Calculated properties

[DFT-HSE06] Sr2Fe3O6Te (I4/mmm): net magnetic moment μ = 0.0 Bohr magnetons per atom
[DFT-HSE06] CrNaTe2 (Fd-3m): calculated minimum vertical gap between the valence and conduction bands = 1.18 eV
[DFT-r2SCAN] BaCr2S5Sn (P21/c): largest atom-resolved magnetic moment = 2.78 μ_B, magnetisation μ_0M = 0.00 T, energy gain of the FM state over the most stable alternative spin configuration = -2 meV per magnetic atom
[DFT-r2SCAN] NbV2C2 (R-3m), (01-18) surface: specific surface energy = 2.3 J m⁻²
[DFT-r2SCAN] Fe2WZn (Fm-3m): volume per atom = 13 Å^3/atom
[DFT-r2SCAN] CrMn3Te6 (P-31c), (11-20) slab: E_vac − E_F = 5.1 eV
[r²SCAN+U] BNiO4Y (Pnma): largest atom-resolved magnetic moment = 1.69 μ_B, magnetisation μ_0M = 0.00 T, energy gain of the FM state over the most stable alternative spin configuration = -4 meV per magnetic atom
[DFT-r2SCAN] Bi2O3 (P3221): bulk modulus B_0 = 17 GPa; vs experimental value: Bi2O3 (alpha, monoclinic, P21/c): bulk modulus 85.4 GPa (powder, 300 K, high-pressure synchrotron XRD)
[DFT-r2SCAN] SrRh5As2 (Immm): shear modulus μ = 64 GPa, Young's modulus = 170 GPa
[DFT-r2SCAN] KSiNH4F14 (P1): formation energy per atom = -1.9 eV/atom
[r²SCAN+rVV10] GeO7RuTe (P21/c): formation energy per atom = -1.3 eV/atom
[PET-OMat, harmonic, on a structure that the potential relaxed and DFT didn't] Cu2PtTi (P21/m): wavenumber of the lowest-lying q = 0 optical phonon computed with an ML potential (negative for an unstable mode) = 58 cm-1, ω_max(Γ) (MLIP, no LO-TO splitting) = 273 cm-1, phonon ω_min over cell-doubling q (ML potential, < 0 if imaginary) = 33 cm-1, imaginary soft-mode frequency from an ML potential (most negative value, 0 if none) = 0 cm-1, upper limit of the phonon spectrum predicted by an ML potential = 300 cm-1, average vibrational frequency calculated with a machine-learned force field = 160 cm-1